Relaxed structures from a DFT study of Sn on Ta's site in Ta3N5 (Cmcm)

They can include metastable forms and reference structures, such as a clean host or a free molecule. Learned potentials proposed many of the starting structures, and made any amorphous part.

A periodic cell (N50SnTa29, charge -1), relaxed in r2SCAN with forces of up to 0.15 eV/Å left:
80
Lattice="0 -10.2616 0 0 0 10.2984 -9.6807 -5.1308 0" pbc="T T T"
Ta -7.751 -11.634 0.617
Ta -3.869 -11.632 0.615
Ta -9.677 -6.511 0.612
Ta -5.801 -6.501 0.62
Ta -1.921 -6.509 0.619
N -9.679 -12.19 0.716
N -5.799 -12.233 0.748
N -7.741 -7.111 0.749
N -3.88 -7.104 0.741
N -1.936 -1.974 0.754
N -9.678 -14.929 1.147
N -7.733 -9.776 1.227
N -3.868 -9.779 1.222
N -5.812 -4.648 1.222
N -1.954 -4.646 1.224
N -7.697 -12.664 2.573
Sn -0.003 -8.313 2.572
Ta -7.749 -8.244 2.572
Ta -3.874 -8.244 2.573
N -5.814 -7.538 2.572
N -1.992 -7.531 2.571
Ta -5.82 -3.11 2.571
Ta -1.952 -3.115 2.57
N -3.866 -2.416 2.571
N 0.001 -2.42 2.572
N -7.723 -9.776 3.922
N -3.868 -9.779 3.924
N -5.807 -4.647 3.923
N -1.951 -4.646 3.922
N -9.677 -14.93 4
N -5.8 -12.234 4.395
N -7.742 -7.11 4.391
N -3.883 -7.106 4.401
N -0.002 -7.058 4.423
N -1.938 -1.975 4.389
Ta -7.754 -11.636 4.527
Ta -3.872 -11.631 4.532
Ta -9.679 -6.513 4.54
Ta -5.805 -6.499 4.528
Ta -1.924 -6.505 4.527
Ta -7.736 -8.895 5.761
Ta -3.87 -8.888 5.762
Ta -0.001 -8.909 5.797
Ta -5.81 -3.759 5.761
Ta -1.943 -3.763 5.761
N -7.739 -13.422 5.921
N -9.678 -8.301 5.907
N -5.804 -8.292 5.916
N -1.936 -8.291 5.922
N -3.871 -3.159 5.912
N -7.731 -10.739 6.375
N -3.867 -10.741 6.373
N -5.814 -5.61 6.374
N -1.957 -5.607 6.374
N -0.004 -0.493 6.4
N -5.798 -12.953 7.721
N -9.676 -12.932 7.723
Ta -7.723 -12.27 7.723
Ta -3.856 -12.276 7.723
N -7.738 -7.834 7.724
N -3.874 -7.822 7.723
Ta -9.669 -7.166 7.723
Ta -5.799 -7.145 7.724
Ta -1.93 -7.138 7.723
N -1.936 -2.703 7.721
N -9.679 -5.625 9.046
N -7.719 -10.739 9.069
N -3.864 -10.741 9.068
N -5.808 -5.61 9.07
N -1.949 -5.607 9.067
N -7.739 -13.424 9.524
N -5.805 -8.293 9.532
N -1.937 -8.29 9.524
N -3.871 -3.159 9.533
N 0.001 -3.173 9.536
Ta -0.002 -8.908 9.643
Ta -7.74 -8.892 9.683
Ta -3.874 -8.887 9.68
Ta -5.813 -3.758 9.681
Ta -1.945 -3.764 9.682

A periodic cell (N50SnTa29, charge +1), relaxed in r2SCAN with forces of up to 0.15 eV/Å left:
80
Lattice="0 -10.2616 0 0 0 10.2984 -9.6807 -5.1308 0" pbc="T T T"
Ta -7.697 -11.639 0.612
Ta -3.849 -11.636 0.633
Ta -9.675 -6.533 0.619
Ta -5.821 -6.504 0.63
Ta -1.977 -6.508 0.611
N -5.794 -12.226 0.742
N -0.002 -7.197 0.661
N -3.887 -7.103 0.735
N -7.735 -7.145 0.761
N -1.941 -2.01 0.759
N -7.748 -9.801 1.218
N -3.868 -9.775 1.225
N -1.932 -4.668 1.216
N -5.813 -4.644 1.224
N -0.008 -10.139 1.817
N -7.695 -12.626 2.573
Ta -7.756 -8.273 2.576
Ta -3.881 -8.244 2.575
Sn -0.006 -8.139 2.577
N -5.797 -7.539 2.574
N -1.994 -7.482 2.574
Ta -5.811 -3.112 2.575
Ta -1.933 -3.14 2.575
N 0 -2.591 2.575
N -3.881 -2.412 2.572
N -0.005 -10.155 3.262
N -7.739 -9.8 3.931
N -3.864 -9.774 3.924
N -1.936 -4.666 3.933
N -5.813 -4.642 3.926
N -5.796 -12.227 4.404
N -7.736 -7.139 4.382
N -3.887 -7.103 4.411
N -1.942 -2.004 4.382
Ta -7.701 -11.635 4.543
Ta -3.851 -11.633 4.517
N -0.003 -7.205 4.492
Ta -9.677 -6.513 4.503
Ta -5.824 -6.501 4.519
Ta -1.979 -6.503 4.542
Ta -7.755 -8.874 5.76
Ta -3.903 -8.893 5.755
Ta -5.779 -3.764 5.758
Ta -1.933 -3.741 5.758
N -9.679 -8.251 5.926
N -5.825 -8.289 5.926
N -3.855 -3.154 5.92
N -7.713 -13.433 5.952
Ta 0 -8.716 5.97
N -1.963 -8.298 5.956
N -0.001 -0.395 6.241
N -7.724 -10.732 6.373
N -3.862 -10.735 6.367
N -5.811 -5.605 6.369
N -1.971 -5.598 6.375
N -9.678 -12.908 7.734
N -5.756 -12.912 7.723
Ta -7.593 -12.214 7.73
Ta -3.818 -12.239 7.724
N -7.776 -7.777 7.72
N -3.917 -7.788 7.725
Ta -9.668 -7.061 7.712
Ta -5.838 -7.114 7.722
Ta -2.071 -7.086 7.726
N -1.899 -2.646 7.72
N -7.701 -10.733 9.071
N -3.855 -10.736 9.078
N -5.811 -5.606 9.078
N -1.977 -5.601 9.069
N -9.679 -5.53 9.193
N -7.714 -13.433 9.501
Ta -0.003 -8.72 9.501
N -9.68 -8.259 9.508
N -5.826 -8.291 9.521
N -1.964 -8.301 9.498
N -3.856 -3.157 9.526
Ta -7.753 -8.877 9.692
Ta -3.906 -8.895 9.691
Ta -5.78 -3.766 9.69
Ta -1.937 -3.746 9.69

A periodic cell (N50SnTa29, charge -1), relaxed in r2SCAN with forces of up to 0.14 eV/Å left:
80
Lattice="0 -10.2616 0 0 0 10.2984 -9.6807 -5.1308 0" pbc="T T T"
Ta -7.744 -11.631 0.626
Ta -3.869 -11.63 0.618
Ta -9.677 -6.494 0.605
Ta -5.803 -6.501 0.62
Ta -1.926 -6.503 0.629
N -9.679 -12.226 0.745
N -5.808 -12.228 0.76
N -7.745 -7.095 0.76
N -3.872 -7.098 0.759
N -1.937 -1.964 0.762
N -7.741 -9.783 1.231
N -3.883 -9.779 1.225
N -0.004 -9.776 1.205
N -1.941 -4.651 1.23
N -5.805 -4.648 1.225
N -7.745 -12.693 2.568
Ta -7.75 -8.251 2.573
Ta -0.012 -8.267 2.583
Ta -3.883 -8.243 2.571
N -5.808 -7.563 2.562
N -1.939 -7.564 2.566
Ta -5.821 -3.112 2.576
Ta -1.95 -3.12 2.574
N -0.001 -2.455 2.564
N -3.876 -2.432 2.565
N -9.678 -14.936 3.865
N -7.729 -9.782 3.922
N -3.874 -9.782 3.92
N -1.946 -4.651 3.922
N -5.802 -4.649 3.922
N -5.804 -12.231 4.376
N -7.737 -7.106 4.368
N -3.878 -7.101 4.371
N -0.003 -7.057 4.367
N -1.942 -1.977 4.372
Ta -7.75 -11.639 4.532
Ta -3.866 -11.638 4.529
Ta -9.677 -6.501 4.489
Ta -5.808 -6.503 4.534
Ta -1.93 -6.506 4.535
Ta -7.738 -8.899 5.761
Ta -3.862 -8.895 5.755
Sn 0.001 -8.905 5.832
Ta -5.815 -3.761 5.762
Ta -1.937 -3.766 5.76
N -7.707 -13.396 5.921
N -9.676 -8.339 5.895
N -5.801 -8.276 5.911
N -1.971 -8.266 5.925
N -3.871 -3.148 5.909
N -7.7 -10.737 6.376
N -3.852 -10.745 6.371
N -9.676 -5.726 6.368
N -5.822 -5.612 6.374
N -1.982 -5.607 6.375
N -5.791 -12.949 7.732
Ta -7.713 -12.262 7.738
Ta -3.853 -12.279 7.719
N -7.739 -7.859 7.733
N -3.884 -7.823 7.739
Ta -9.672 -7.153 7.693
Ta -5.807 -7.149 7.721
Ta -1.948 -7.132 7.742
N -1.933 -2.721 7.729
N -9.679 -12.903 7.77
N -7.733 -10.738 9.078
N -3.867 -10.741 9.07
N -9.676 -5.613 9.062
N -5.807 -5.61 9.07
N -1.947 -5.607 9.079
N -7.733 -13.424 9.541
N -5.811 -8.286 9.547
N -1.944 -8.293 9.543
N -3.869 -3.155 9.545
N 0 -3.171 9.566
Ta -7.754 -8.884 9.68
Ta -3.882 -8.889 9.677
Ta -0.003 -8.883 9.656
Ta -5.806 -3.76 9.681
Ta -1.935 -3.754 9.682

A periodic cell (N50SnTa29, charge +1), relaxed in r2SCAN with forces of up to 0.29 eV/Å left:
80
Lattice="0 -10.2616 0 0 0 10.2984 -9.6807 -5.1308 0" pbc="T T T"
N -9.68 -12.144 0.629
Ta -7.699 -11.611 0.605
Ta -3.86 -11.626 0.607
Ta -5.811 -6.497 0.609
Ta -1.974 -6.482 0.607
N -5.78 -12.231 0.729
N -3.898 -7.1 0.723
Ta -9.677 -6.529 0.655
N -7.748 -7.094 0.774
N -1.932 -1.961 0.776
N -7.724 -9.773 1.218
N -3.882 -9.776 1.215
N -5.813 -4.645 1.215
N -1.962 -4.641 1.215
N -0.002 -9.779 1.252
Ta -0.008 -8.172 2.352
N -7.722 -12.617 2.504
Ta -3.879 -8.249 2.54
N -1.963 -7.485 2.496
Ta -5.822 -3.116 2.541
Ta -7.732 -8.265 2.551
N -5.798 -7.57 2.561
Ta -1.964 -3.137 2.554
N -0.001 -2.451 2.577
N -3.883 -2.445 2.566
N -7.769 -9.818 3.92
N -3.86 -9.785 3.911
N -5.814 -4.652 3.915
N -1.9 -4.689 3.918
N -9.673 -14.033 4.127
N -0.004 -7.323 4.335
N -5.822 -12.244 4.376
N -7.722 -7.097 4.361
N -3.859 -7.118 4.371
N -1.956 -1.974 4.368
Ta -7.72 -11.699 4.525
Ta -3.874 -11.637 4.508
Ta -1.958 -6.57 4.522
Ta -5.802 -6.505 4.516
Ta -9.677 -6.848 4.688
Ta -7.656 -8.962 5.75
Ta -2.022 -3.83 5.748
Ta -3.84 -8.914 5.756
N -9.674 -8.383 5.844
Ta -5.836 -3.78 5.758
N -5.787 -8.299 5.899
N -3.888 -3.178 5.898
N -7.706 -13.395 5.979
N -1.971 -8.267 5.978
Sn -9.678 -14.103 6.143
N 0 -0.665 6.319
N -7.699 -10.765 6.367
N -3.844 -10.763 6.357
N -5.84 -5.629 6.361
N -1.993 -5.636 6.363
N -5.763 -12.94 7.74
Ta -3.839 -12.276 7.718
N -7.76 -7.879 7.708
N -3.909 -7.817 7.745
Ta -5.823 -7.148 7.719
N -1.913 -2.742 7.702
Ta -7.656 -12.255 7.761
N 0 -7.745 7.84
Ta -9.674 -7.172 7.783
Ta -2.003 -7.124 7.761
N -1.998 -5.583 9.049
N -7.678 -10.714 9.052
N -3.846 -10.745 9.061
N -9.675 -5.605 9.058
N -5.818 -5.615 9.06
N -7.72 -13.431 9.54
N -5.824 -8.282 9.54
N -1.956 -8.301 9.544
N -3.856 -3.149 9.539
Ta -0.004 -8.868 9.632
N 0 -3.14 9.586
Ta -7.735 -8.879 9.667
Ta -3.893 -8.892 9.665
Ta -5.794 -3.766 9.669
Ta -1.953 -3.751 9.669

A periodic cell (N50SnTa29, charge +3), relaxed in r2SCAN with forces of up to 1.56 eV/Å left:
80
Lattice="0 -10.2616 0 0 0 10.2984 -9.6807 -5.1308 0" pbc="T T T"
Ta -7.731 -11.589 0.604
Ta -3.885 -11.62 0.59
Ta -9.624 -6.486 0.566
Ta -5.752 -6.485 0.594
N -7.701 -7.083 0.741
Ta -1.928 -6.491 0.685
N -1.911 -1.952 0.736
N -9.662 -12.222 0.762
N -5.814 -12.219 0.751
N -3.844 -7.102 0.779
N -9.646 -14.903 1.189
N -3.867 -9.776 1.215
N -7.701 -9.744 1.204
N -5.828 -4.646 1.21
N -1.95 -4.627 1.25
Ta -9.648 -13.41 2.531
Ta -7.643 -8.246 2.548
N -9.65 -7.504 2.534
Ta -1.995 -3.064 2.535
N -3.884 -2.421 2.55
N -7.751 -12.688 2.57
Ta -3.82 -8.299 2.609
N -5.739 -7.595 2.592
N -1.907 -7.556 2.553
Ta -5.833 -3.118 2.553
N -7.758 -9.737 3.918
N -5.724 -4.665 3.903
N -1.936 -4.573 3.88
N -9.646 -14.952 3.969
N -3.694 -9.794 3.972
Ta -9.639 -6.59 4.276
N -5.814 -12.241 4.354
N -7.686 -7.069 4.378
N -0.018 -7.042 4.367
Ta -1.917 -6.361 4.372
N -1.939 -2.005 4.389
Ta -3.885 -11.654 4.512
Ta -7.713 -11.581 4.51
N -3.773 -7.184 4.484
Ta -5.732 -6.497 4.513
Sn -9.628 -13.811 5.706
Ta -5.794 -3.778 5.746
Ta -7.768 -8.836 5.779
Ta -1.935 -3.719 5.799
N -7.669 -13.391 5.928
Ta -3.97 -8.958 5.856
N -5.811 -8.368 5.928
N -3.848 -3.177 5.895
N -0.008 -2.923 5.89
N -1.882 -5.693 6.268
N -5.795 -5.636 6.345
N -4.155 -10.823 6.354
N -7.765 -10.695 6.351
N -1.75 -9.685 6.429
N -1.047 -10.681 6.707
N -3.749 -7.798 7.595
N -5.792 -12.963 7.721
Ta -3.896 -12.296 7.705
Ta -7.691 -12.22 7.72
N -7.736 -7.756 7.716
N -0.031 -7.718 7.682
Ta -5.78 -7.12 7.72
N -1.963 -2.875 7.751
Ta -0.08 -2.008 7.785
Ta -1.899 -6.936 7.859
N -9.641 -5.561 9.008
N -7.719 -10.701 9.063
N -3.787 -10.741 9.053
N -5.756 -5.603 9.06
N -1.912 -5.558 9.128
N -7.746 -13.377 9.499
N -5.743 -8.284 9.486
N -9.664 -8.248 9.506
Ta -7.693 -8.845 9.639
N -1.915 -8.249 9.558
N -3.886 -3.148 9.563
Ta -9.664 -13.958 9.662
Ta -3.816 -8.899 9.689
Ta -5.818 -3.746 9.676
Ta -1.964 -3.68 9.729

A periodic cell (N50SnTa29, charge +3, atomic moments summing to 1.4 μB), relaxed in r2SCAN with forces of up to 0.97 eV/Å left:
80
Lattice="0 -10.2616 0 0 0 10.2984 -9.6807 -5.1308 0" pbc="T T T"
Ta -7.71 -11.579 0.628
Ta -3.873 -11.618 0.623
Ta -5.782 -6.469 0.604
Ta -9.637 -6.492 0.66
Ta -1.979 -6.461 0.711
N -9.676 -12.181 0.822
N -5.808 -12.208 0.775
N -7.713 -7.085 0.779
N -3.881 -7.074 0.785
N -1.916 -1.934 0.772
N -3.841 -9.76 1.209
N -7.716 -9.745 1.239
N -5.814 -4.629 1.219
N -1.925 -4.597 1.248
N -9.605 -14.883 1.31
Ta -0.008 -8.179 2.489
N -1.959 -7.501 2.542
N -7.749 -12.705 2.607
Ta -3.919 -8.271 2.588
Ta -7.737 -8.23 2.587
N -5.794 -7.552 2.6
N -9.676 -7.502 2.596
Ta -5.815 -3.118 2.569
Ta -1.951 -3.078 2.577
N -3.878 -2.417 2.568
N -7.78 -9.784 3.937
N -4.109 -9.835 3.87
N -5.754 -4.664 3.926
N -1.885 -4.644 3.896
N -0.948 -9.799 4.028
N -5.819 -12.273 4.413
N -7.738 -7.057 4.391
Ta -1.899 -6.445 4.395
N -1.98 -2.098 4.444
Ta -3.915 -11.66 4.517
Ta -7.738 -11.65 4.539
N -3.801 -7.184 4.46
N -0.006 -7.238 4.466
Ta -5.791 -6.499 4.516
Ta -0.029 -1.529 4.636
N -1.734 -9.256 4.899
Ta -3.988 -8.924 5.72
Ta -7.753 -8.921 5.775
Ta -5.782 -3.794 5.782
Ta -1.973 -3.795 5.81
N -5.819 -8.38 5.907
N -0.011 -3.126 5.885
Sn -9.571 -13.932 6.041
N -7.639 -13.386 5.985
N -3.86 -3.204 5.956
N -1.925 -5.753 6.288
N -9.546 -5.654 6.339
N -3.803 -10.764 6.351
N -7.762 -10.735 6.386
N -5.795 -5.658 6.361
N -3.736 -7.847 7.567
Ta -3.821 -12.246 7.729
N -7.713 -7.804 7.716
Ta -9.633 -7.081 7.748
Ta -5.762 -7.147 7.726
N -1.889 -2.714 7.727
N -5.758 -12.898 7.763
Ta -7.636 -12.22 7.773
N -0.063 -7.704 7.784
Ta -1.939 -6.925 7.904
N -7.701 -10.701 9.099
N -3.819 -10.725 9.071
N -5.76 -5.596 9.06
N -1.973 -5.52 9.137
N -0.019 -0.422 9.097
N -7.747 -13.396 9.532
N -5.751 -8.266 9.504
N -9.638 -8.223 9.571
N -1.927 -8.231 9.616
N -3.854 -3.128 9.565
Ta -3.828 -8.894 9.695
Ta -0.001 -8.854 9.711
Ta -7.706 -8.837 9.688
Ta -5.792 -3.737 9.679
Ta -1.917 -3.639 9.736

A periodic cell (N50SnTa29, atomic moments summing to 0.7 μB), relaxed in r2SCAN with forces of up to 0.14 eV/Å left:
80
Lattice="0 -10.2616 0 0 0 10.2984 -9.6807 -5.1308 0" pbc="T T T"
Ta -7.741 -11.633 0.626
Ta -3.872 -11.629 0.617
Ta -9.676 -6.506 0.611
Ta -5.803 -6.501 0.619
Ta -1.929 -6.504 0.626
N 0.001 -7.103 0.742
N -5.808 -12.229 0.76
N -7.744 -7.096 0.762
N -3.872 -7.099 0.759
N -1.938 -1.968 0.761
N -7.748 -9.781 1.228
N -3.886 -9.779 1.223
N -0.007 -9.78 1.218
N -1.931 -4.651 1.228
N -5.807 -4.647 1.224
N -7.746 -12.687 2.568
Ta -7.742 -8.253 2.569
Ta -0.008 -8.261 2.574
Ta -3.883 -8.245 2.567
N -5.807 -7.566 2.562
N -1.938 -7.552 2.568
Ta -5.817 -3.114 2.573
Ta -1.951 -3.122 2.565
N -3.876 -2.433 2.566
N -0.001 -2.447 2.563
N -9.678 -14.94 3.861
N -7.729 -9.785 3.922
N -3.866 -9.781 3.918
N -1.928 -4.651 3.92
N -5.799 -4.649 3.921
N -5.804 -12.234 4.378
N -7.738 -7.111 4.367
N -3.881 -7.103 4.37
N -0.003 -7.077 4.376
N -1.943 -1.984 4.37
Ta -7.745 -11.64 4.528
Ta -3.864 -11.635 4.522
Ta -9.679 -6.528 4.489
Ta -5.81 -6.502 4.532
Ta -1.94 -6.507 4.522
Sn -9.679 -14.025 5.845
Ta -7.733 -8.9 5.771
Ta -3.864 -8.9 5.759
Ta -5.815 -3.762 5.763
Ta -1.939 -3.768 5.765
N -7.706 -13.398 5.926
N -9.676 -8.324 5.889
N -5.8 -8.279 5.91
N -1.971 -8.258 5.921
N -3.868 -3.151 5.908
N -7.713 -10.74 6.376
N -3.853 -10.748 6.37
N -5.827 -5.614 6.372
N -1.989 -5.609 6.375
N -0.005 -0.58 6.366
N -5.79 -12.945 7.733
Ta -7.707 -12.263 7.741
Ta -3.857 -12.277 7.719
N -7.74 -7.861 7.728
N -3.885 -7.825 7.737
Ta -9.674 -7.145 7.695
Ta -5.808 -7.147 7.722
Ta -1.958 -7.131 7.743
N -1.928 -2.72 7.727
N 0 -7.78 7.779
N -7.736 -10.737 9.076
N -3.864 -10.742 9.07
N -9.672 -5.606 9.063
N -5.804 -5.61 9.069
N -1.94 -5.605 9.076
N -7.731 -13.421 9.543
N -5.812 -8.282 9.546
N -1.946 -8.291 9.545
N -3.867 -3.157 9.543
N -9.678 -8.287 9.559
Ta -7.749 -8.885 9.676
Ta -3.881 -8.89 9.676
Ta -0.002 -8.873 9.652
Ta -5.804 -3.762 9.681
Ta -1.938 -3.752 9.678

A periodic cell (N50SnTa29, charge +2, atomic moments summing to 0.7 μB), relaxed in r2SCAN with forces of up to 0.20 eV/Å left:
80
Lattice="0 -10.2616 0 0 0 10.2984 -9.6807 -5.1308 0" pbc="T T T"
Ta -7.72 -11.666 0.64
Ta -3.884 -11.631 0.641
Ta -5.787 -6.503 0.644
Ta -1.949 -6.533 0.646
N -9.679 -12.264 0.743
Ta -9.674 -6.526 0.659
N -5.811 -12.247 0.777
N -7.738 -7.102 0.762
N -3.866 -7.115 0.773
N -1.942 -1.973 0.764
N -7.724 -9.815 1.239
N -3.866 -9.79 1.248
N 0 -9.793 1.177
N -5.816 -4.66 1.247
N -1.972 -4.681 1.241
Ta -7.661 -8.31 2.536
Ta -0.008 -8.235 2.52
Ta -2.035 -3.177 2.538
N -0.001 -2.556 2.459
N -7.756 -12.693 2.578
Ta -3.865 -8.267 2.587
N -5.779 -7.592 2.56
N -1.927 -7.555 2.574
Ta -5.837 -3.139 2.59
N -3.904 -2.461 2.568
N -0.005 -10.002 3.742
N -7.721 -9.791 3.943
N -3.864 -9.786 3.946
N -5.822 -4.657 3.949
N -1.927 -4.659 3.942
N -7.707 -7.16 4.334
Ta -9.679 -6.856 4.314
N -1.972 -2.025 4.342
N -5.805 -12.228 4.386
N -0.002 -7.173 4.382
N -3.875 -7.096 4.38
Ta -7.714 -11.629 4.549
Ta -3.876 -11.644 4.54
Ta -1.962 -6.496 4.547
Ta -5.801 -6.514 4.551
N -0.003 -10.199 5.079
Ta -7.718 -8.883 5.786
Ta -3.87 -8.909 5.777
Ta -5.806 -3.776 5.782
Ta -1.961 -3.751 5.784
N -5.811 -8.286 5.934
N -9.675 -8.141 5.949
N -3.863 -3.159 5.931
N -7.651 -13.355 5.993
Sn 0.001 -8.488 6.028
N -2.027 -8.225 5.996
N -3.846 -10.756 6.384
N -7.772 -10.716 6.389
N -5.83 -5.625 6.387
N -1.938 -5.584 6.388
Ta -3.853 -12.262 7.747
N -5.757 -12.945 7.776
Ta -7.621 -12.215 7.788
N -7.731 -7.863 7.773
N -3.916 -7.812 7.786
Ta -5.81 -7.136 7.751
Ta -2.042 -7.082 7.79
N -1.942 -2.72 7.767
N 0 -7.636 7.871
Ta -9.675 -7.3 7.936
N -9.677 -5.619 8.926
N -7.628 -10.732 9.107
N -3.868 -10.75 9.097
N -5.808 -5.62 9.095
N -2.032 -5.6 9.109
N -7.734 -13.428 9.543
N -1.942 -8.301 9.547
Ta -0.004 -8.874 9.645
N -9.679 -8.34 9.577
N -5.793 -8.294 9.585
N -3.886 -3.164 9.579
Ta -7.665 -8.901 9.707
Ta -3.871 -8.903 9.702
Ta -5.813 -3.777 9.703
Ta -2.019 -3.769 9.714

A periodic cell (N50SnTa29, charge +3), relaxed in r2SCAN with forces of up to 1.17 eV/Å left:
80
Lattice="0 -10.2616 0 0 0 10.2984 -9.6807 -5.1308 0" pbc="T T T"
Ta -7.695 -11.657 0.624
Ta -3.878 -11.623 0.639
Ta -5.793 -6.495 0.642
Ta -1.975 -6.525 0.633
N -9.679 -12.233 0.732
Ta -9.674 -6.517 0.662
N -5.801 -12.245 0.778
N -7.745 -7.101 0.77
N -3.876 -7.113 0.772
N -1.936 -1.973 0.773
N -9.677 -14.91 1.204
N -7.692 -9.814 1.24
N -3.862 -9.787 1.247
N -5.819 -4.655 1.247
N -2.003 -4.681 1.242
Ta -0.008 -8.168 2.445
Ta -7.642 -8.32 2.531
Ta -2.052 -3.188 2.533
N -0.001 -2.602 2.465
N -7.752 -12.699 2.576
Ta -3.871 -8.267 2.588
N -5.779 -7.587 2.565
N -1.931 -7.56 2.566
Ta -5.83 -3.142 2.592
N -3.905 -2.458 2.579
N -0.025 -10.055 3.768
N -3.872 -9.783 3.946
N -7.715 -9.779 3.956
N -5.821 -4.657 3.95
N -1.934 -4.648 3.954
N -7.711 -7.113 4.343
Ta 0 -1.838 4.317
N -5.813 -12.233 4.39
N -0.001 -7.168 4.358
N -3.867 -7.103 4.38
N -1.971 -1.982 4.357
Ta -7.708 -11.629 4.535
Ta -3.888 -11.637 4.543
Ta -1.964 -6.495 4.536
Ta -5.79 -6.511 4.556
N -9.666 -15.334 5.024
Ta -7.704 -8.901 5.805
Ta -3.874 -8.911 5.779
Ta -5.802 -3.776 5.782
Ta -1.977 -3.765 5.805
N -5.809 -8.281 5.935
N -3.866 -3.155 5.933
Sn -9.679 -13.579 6.017
N -7.661 -13.37 5.987
N -9.674 -8.189 5.958
N -2.016 -8.246 5.991
N -3.859 -10.754 6.387
N -7.756 -10.728 6.389
N -5.818 -5.622 6.389
N -1.954 -5.598 6.386
Ta -3.856 -12.259 7.747
Ta -5.807 -7.131 7.75
N -5.76 -12.945 7.773
Ta -7.615 -12.216 7.792
N -7.732 -7.854 7.774
N -3.912 -7.814 7.78
Ta -2.047 -7.084 7.797
N -1.94 -2.715 7.767
N 0.001 -7.64 7.879
Ta -9.674 -7.305 7.949
N -9.679 -5.624 8.954
N -7.628 -10.727 9.104
N -3.865 -10.748 9.098
N -5.811 -5.618 9.095
N -2.032 -5.596 9.106
N -7.734 -13.424 9.551
Ta -0.003 -8.871 9.631
N -5.792 -8.288 9.582
N -1.941 -8.298 9.554
N -3.886 -3.159 9.576
N 0.001 -3.213 9.581
Ta -7.661 -8.894 9.71
Ta -3.873 -8.903 9.702
Ta -5.809 -3.779 9.701
Ta -2.025 -3.762 9.717
